Calculated properties

Calculations on rock-salt LiCl with HSE06@PBE yield a calculated bandgap energy of 7.88 eV. In the lab, it shows a band gap of 9.4 eV.
With r2SCAN, we obtain for B2 RuGa (biaxial ε_∥ = +2%, (110) plane) (remark: without LO-TO splitting) an ω_max(Γ) of 227 1/cm.
Calculations on tetragonal HfSiC2 (space group P-4m2, #115) with LDA yield a V/N of 12.7 Å^3/atom.
With GW (G₀W₀@PBE), we obtain for tetragonal Li2CN2 (space group I4/mmm, #139) a calculated bandgap energy of 5.91 eV.
With revTPSS, we obtain for Cd2SSe (space group P-4m2) (-0.8% biaxial strain in the (001) plane) an orientationally averaged effective hole mass (harmonic average) of 0.239 m_e, an elastic strain energy of 0.521 meV atom⁻¹ and an average in-plane stress (tensile positive) of -0.294 GPa.
Calculations on KI (space group Fm-3m) with LDA (remark: without LO-TO splitting) yield an ω_max(Γ) of 116 1/cm. As measured, KI (Fm-3m) has a highest zone-centre phonon of 101 cm⁻¹ (film, far-infrared transmission).
Calculations on cubic Sc3InC (space group Pm-3m, #221) (with the lattice vectors of Ti3InC) with PBEsol yield a bulk modulus of 225 GPa.
With HSE06@PBE, we obtain for tetragonal MgGeAs2 (space group I-42d, #122) a calculated smallest valence-to-conduction band gap at the same k-point of 1.390 eV.